At the DFT (PBEsol) level, the (11-20) facet of MnNiSeTe [#156] (film 7.8 angstroms in thickness) (remark: doubtful) shows a work function φ of 4.82 eV.

According to DFT (PBE), a two-dimensional crystal of Ga<sub>6</sub>TeSe<sub>5</sub> (remark: doubtful) has an electron affinity χ of 3.86 eV.

According to SevenNet-l3i5 (machine-learned potential), the (11-20) facet of ScIn<sub>2</sub>GaO<sub>6</sub> [#187] (film 5.1 angstroms in thickness) has a surface energy γ of 1.12 J/m2.

According to optB88-vdW, the (110) surface of chalcopyrite ZnSnAs2 [I-42d] (10.3 Å film) has an electron affinity χ of 4.53 eV.

At the DFT-LDA level, a two-dimensional crystal of LuTaS<sub>2</sub>Se<sub>2</sub> [#6] (number of layers: 1) shows a density of states within about 0.2 eV of the Fermi energy of 0.135 states/eV per atom.

At the WC level, the (110) facet of MnFeNi<sub>2</sub> [#47] (film 8.3 angstroms in thickness) (remark: doubtful: it includes the strain energy of another functional's geometry) shows a surface energy γ of 1.22 J/m2.

According to DFT (PBE), neutral interstitial Ni in IrPtNi<sub>2</sub>Si<sub>4</sub> [#6] (32-atom supercell, referenced to the pure elements) (remark: doubtful: it includes the strain energy of another functional's geometry) has an E<sub>form</sub> of 0.88 eV.

According to r2SCAN+rVV10, the (100) facet of IrNiGaBi [#31] (film 7.8 angstroms in thickness) (remark: doubtful: it includes the strain energy of another functional's geometry) has a surface energy γ of 1.20 J/m2.

According to r2SCAN meta-GGA, a neutral Ta-site vacancy in TiTaAl<sub>6</sub> [#65] (supercell of 32 atoms) has a density of states within about 0.4 eV of the Fermi energy of 0.307 states/eV per atom.

At the PBE+D3(BJ) level, Ga<sub>4</sub>TeSe<sub>3</sub> [#10] shows a theoretical VBM–CBM gap of 0.55 eV.

According to DFT (PBEsol), Ta<sub>2</sub>NbP<sub>3</sub> [#38] has a theoretical VBM–CBM gap of 0.00 eV.

According to PBE+D3(BJ), In<sub>3</sub>GaSe<sub>4</sub> [#8] has a conduction-band effective mass of 0.07 m0.

According to DFT (PBEsol), MgZnSiO<sub>4</sub> [#74] has a conduction-band effective mass of 0.34 m0.

At the DFT (PBEsol) level, a neutral Al-site vacancy (site 1 of 3) in GaAl<sub>3</sub>O<sub>6</sub> [#146] (40-atom supercell, referenced to the pure elements) shows an E<sub>form</sub> of 12.23 eV.

At the DFT (PBE) level, Zr4C3N [Pm-3m] shows a density of states within about 0.4 eV of the Fermi energy of 0.215 states/eV per atom.

At the r2SCAN+rVV10 level, MnTiSe<sub>3</sub> [#1] shows a density of states within about 0.4 eV of the Fermi energy of 0.501 states/eV per atom and a maximum spin magnetic moment on a single atom of 3.936 Bohr magnetons.

At the DFT (PBE) level, tetragonal Sr<sub>2</sub>MgMoO<sub>6</sub> shows a lattice parameter a of 5.611 Å and a c lattice constant of 8.033 Å. As measured, it has a = 5.571, c = 7.923 Å (298 K, neutron powder diffraction).

At the DFT (PBE) level, the (110) facet of orthorhombic tridymite (SiO<sub>2</sub>) [#20] (film 13.2 angstroms in thickness) shows a theoretical E<sub>g</sub> (direct) of 1.554 eV. Experimentally, bulk SiO2 (P42/mnm) has an optical gap of 8.75 eV (single crystal, 290 K, optical absorption threshold).

At the HSE06@PBE level, the (100) facet of MgSiO<sub>3</sub> [#12] (film 18.9 angstroms in thickness) shows a VBM depth below vacuum of 9.10 eV.

According to HSE06@PBE, a Hg atom occupying a B lattice site in cristobalite-like BPO<sub>4</sub> (1/8 substitution) has a theoretical largest spacing between adjacent energy levels near the Fermi level of 5.107 eV, a theoretical highest occupied to lowest unoccupied eigenvalue gap of 1.292 eV, a total magnetic moment per cell of 1 Bohr magnetons and a maximum spin magnetic moment on a single atom of 0.189 Bohr magnetons.

At the HSE06 hybrid DFT level, LiCrO2 [C2/m] shows a theoretical largest spacing between adjacent energy levels near the Fermi level of 4.750 eV, a theoretical highest occupied to lowest unoccupied eigenvalue gap of 4.750 eV and a maximum spin magnetic moment on a single atom of 2.870 Bohr magnetons. As measured, LiCrO2 (R-3m) has an ordered moment of 2.68 μB (for Cr, neutron diffraction).

At the PBE+D3(BJ) level, a two-dimensional crystal of NbS<sub>2</sub> [#164] (3-layer-thick film) shows an average nearest-neighbor distance of 2.468 Å, a distance between the outermost atomic planes of 14.60 Å and an average layer-to-layer distance of 5.741 Å.

At the PBE+D3(BJ) level, a sheet of TaTe2 [P63/mmc] (3 layers) shows an average nearest-neighbor distance of 2.784 Å, a distance between the outermost atomic planes of 16.94 Å and an average layer-to-layer distance of 6.614 Å.

At the DFT (PBE) level, F substituting for O (site 2 of 5) in B-type Sc2O3 [C2/m] (1 in 18) shows a lattice parameter a of 13.37 Å, a lattice parameter b of 3.200 Å, a c lattice constant of 8.082 Å, a mean dopant–neighbour distance over the 4 closest atoms of 2.312 Å and a relative variation of the volume per atom of 0.503 %.

According to r2SCAN meta-GGA, the (11-20) facet of LaCo<sub>2</sub>Ge [#166] (film 4.0 angstroms in thickness) has a density of states within about 0.2 eV of the Fermi energy of 0.932 states/eV per atom.

At the r2SCAN meta-GGA level, LiSbSeS [#6] shows a formation energy from the elements of -0.73 eV per atom.

According to DFT (PBE), the (010) surface of TaVH [Cm] (4.8 Å film) (remark: doubtful: it includes the strain energy of another functional's geometry) has a surface energy γ of 2.65 J/m2.

According to DFT-LDA, the (110) facet of YSc<sub>3</sub>InN<sub>5</sub> [#107] (film 6.9 angstroms in thickness) (remark: doubtful: it includes the strain energy of another functional's geometry) has a surface energy γ of 1.24 J/m2.

According to r2SCAN meta-GGA, a Sb atom occupying a Se lattice site (next to 2 Mo and 1 W) in a sheet of WMoSe<sub>4</sub> (1/24 substitution) has a work function φ of 5.40 eV.

According to vdW-DF-cx, neutral interstitial Si in ScNbSi<sub>2</sub> [#26] (32-atom supercell, referenced to the pure elements) (remark: doubtful: it includes the strain energy of another functional's geometry) has an E<sub>form</sub> of 3.56 eV.

At the DFT (PBEsol) level, neutral Zn on the Cd site in Be<sub>2</sub>ZnCdO<sub>4</sub> [#6] (supercell of 32 atoms) shows an average displacement of first-nearest-neighbor atoms away from the defect site of -0.161 Å and a displacement d<sub>max</sub> of the most displaced host atom of 0.204 Å.

According to DFT (PBEsol), the (110) facet of LaNiSi [#109] (film 7.3 angstroms in thickness) (remark: doubtful: it includes the strain energy of another functional's geometry) has a surface energy γ of 1.33 J/m2.